Computed values

| Crystal | Symmetry | Case | Method | Remark | Result | observed |
|---|---|---|---|---|---|---|
| ReSeTe | - | two-dimensional (2D) nanosheet | r²SCAN+rVV10 | - | computed band-gap energy 0.00 eV | - |
| SrNiF6 | R-3 | - | PET-OMAD-S (machine-learned potential) | - | single-crystal elastic constant C11 32.42 GPa; single-crystal elastic constant C12 8.77 GPa; single-crystal elastic constant C13 13.36 GPa; single-crystal elastic constant C33 39.76 GPa; single-crystal elastic constant C44 12.45 GPa | - |
| B13O2 | R-3m | - | MACE-MPA-0 (machine-learned potential) | doubtful: it relaxed to a cell whose proportions differ from the given one's by over 8%; without LO-TO splitting | ω_max(Γ) 1333 cm⁻¹ | - |
| C8H4N2 | P2_1/c | - | HSE06+D3 | - | unit-cell edge length a 3.917 Å; unit-cell edge length b 6.958 Å; c-axis lattice parameter 11.87 Å; mass per unit volume 1.333 g/cm³; avg. NN distance rNN 1.147 Å; β (conventional cell) 99.37 ° | a = 3.868, b = 7.08, c = 12.127 Å (single crystal, 293 K, single-crystal diffraction, on the paper's own axes) |